LAK predicts that BiSc3O6 (#148) (R3 ordered phase, 12% dissimilar pairs) (remark: doubtful: it includes the strain energy of another functional's geometry) has an energy relative to the R3 order with 50% unlike pairs of 18.87 meV/atom.
GGA-PBEsol predicts that Zr3CN (R-3) has a volume of 14.6 Å³/atom.
GGA-PBEsol predicts that TbAl4 (Imma) has a lattice constant a of 4.394 Å, a lattice constant b of 6.159 Å, a lattice constant c of 13.62 Å, a density of 4.810 g/cm³, a mean distance to the nearest neighbour of 2.757 Å and a shortest distance from Al to its first shell of neighbours of 2.608 Å. In experiments on TbAl4 (phase not stated), the density is 4.661 g/cm³ (X-ray density).
GGA-PBE predicts that NbTaN2 (#25) (Pmm2 ordered phase, 50% dissimilar pairs) has a density of states within about 0.4 eV of the Fermi level of 0.084 states/eV per atom and an energy relative to the Pmm2 order with 17% unlike pairs of -2.536 meV/atom.
SevenNet-0 (machine-learned potential) gives Cs2AuInBr6 (Fm-3m) a volume of 35.1 Å³/atom.
GGA-PBE gives Pb2TiMoO6 (Fm-3m) a lattice constant a of 7.998 Å, a density of 8.494 g/cm³ and a mean distance to the nearest neighbour of 2.164 Å.
PBE+D3(BJ) predicts that Mo3ReS8 (P-6m2) (+3% biaxial strain in the (0001) plane) has a lattice constant a of 3.242 Å, a lattice constant c of 23.74 Å, a density of 5.611 g/cm³, a mean distance to the nearest neighbour of 2.413 Å, a shortest distance from Re to its first shell of neighbours of 2.389 Å and a longest distance from Re to its first shell of neighbours of 2.389 Å.
LDA gives TiZrCa2O4S2 (#107) (with the lattice vectors of Pb2ZrTiO4S2) a static dielectric constant of 20.6.
MACE-MPA-0 (machine-learned potential) gives NbTaHfC3 (#156) a formation energy of -0.77 eV/atom.
LDA predicts that HgScPd2 (#225) (with the lattice vectors of Pd2AuHg) (remark: doubtful) has a mean Fermi velocity of 5.920 10⁵ m/s.
WC gives antiperovskite SnSr3O (#221) a formation energy of -1.75 eV/atom.
r²SCAN predicts that In4Sb3I3 (P2/m) (-2.25% biaxial strain in the (001) plane, other dimensions held) has a density of states at the Fermi level of 0.272 states/eV per atom.
GFN1-xTB (tight binding) gives wurtzite SiGe (#186) a shear modulus (Hill average) of 38.12 GPa, a Young's modulus (Hill average) of 97.92 GPa, an energy relative to the Pmma structure of 31.35 meV/atom, a Poisson's ratio (Hill average) of 0.284 and a Vickers hardness (empirical estimate) of 5.757 GPa.
GFN1-xTB (tight binding) gives TiWS3Se (#156) (P = 3 GPa) a density of states within about 0.2 eV of the Fermi level of 0.529 states/eV per atom.
GGA-PBE gives cubic Laves phase Ir2Sr a volume of 19.3 Å³/atom.
GGA-PBEsol predicts that TiSiC2 (#156) has a formation energy of -0.13 eV/atom.
r2SCAN+D4 gives rock-salt silicon carbide (#225) a density of states within about 0.2 eV of the Fermi level of 0.090 states/eV per atom and an energy relative to the P63mc structure of 811.1 meV/atom.
r²SCAN gives Al5Sb4As (I-4) a lowest optical phonon at the zone centre (negative if imaginary) of 88.05 cm⁻¹, a mean electronic relative permittivity of 9.925 and a long-wavelength refractive index (mean over directions) of 3.151.
GFN1-xTB (tight binding) predicts that willemite-II silicon nitride (#220) (+2% [111] uniaxial strain) has an energy relative to the unstrained cell of 4.150 meV/atom and a uniaxial stress, positive in tension of 6.373 GPa.
r2SCAN+rVV10 gives SnTeO4 (#62) a volume of 16.8 Å³/atom.
r²SCAN predicts that alpha-germanium nitride (-2.4% biaxial (0001) strain at constant perpendicular cell length) has a static dielectric constant of 9.2. In experiments on Ge3N4 (phase not stated), the static permittivity is 6.5 (film).
LDA gives SnWSe4 (#187) a density of states within about 0.2 eV of the Fermi level of 0.330 states/eV per atom.
GGA-PBE predicts that hexagonal potassium arsenide has a volume of 38.7 Å³/atom. When it is measured, the volume is 36.99 Å³/atom (diffraction).
SevenNet-0 (machine-learned potential) predicts that Al3P2As (P3m1) (-0.75% uniaxial strain along [0001]) has a lowest optical phonon at the zone centre (negative if imaginary) of 83.62 cm⁻¹.
GFN1-xTB (tight binding) gives HfGeSi4N8 (#160) (biaxial ε∥ = -2%, (10-10) plane) a calculated smallest direct gap of 1.820 eV.
LDA predicts that PbGe3 (#63) has a volume of 26.8 Å³/atom.
r²SCAN predicts that SnTiPbSrO6 (#25) (with the lattice vectors of BaSrTiSnO6) has a calculated smallest direct gap of 3.084 eV.
GGA-PBEsol gives Li4C2PN3 (Amm2) a lattice constant a of 5.690 Å, a lattice constant b of 5.631 Å, a lattice constant c of 8.967 Å, a density of 1.442 g/cm³, a mean distance to the nearest neighbour of 1.607 Å and a shortest distance from C to its first shell of neighbours of 1.218 Å.
AM05 predicts that Cd5Ni5Sr2 (#187) (remark: doubtful) has a density of states within about 0.4 eV of the Fermi level of 0.745 states/eV per atom.
GGA-PBE predicts that Na2KSbBr6 (#83) has a formation energy of -1.18 eV/atom.
GGA-PBE gives Li2Dy3Ni2 (Pbcm) a lattice constant a of 5.470 Å, a lattice constant b of 7.175 Å and a lattice constant c of 14.49 Å.
GGA-PBEsol gives Mn4Li12SO11 (#38) (biaxial ε∥ = +1%, (010) plane) (remark: not the ground state; doubtful: the k-mesh, or the interpolation on it, may be too coarse) a net magnetic moment of 0.56 μB/atom.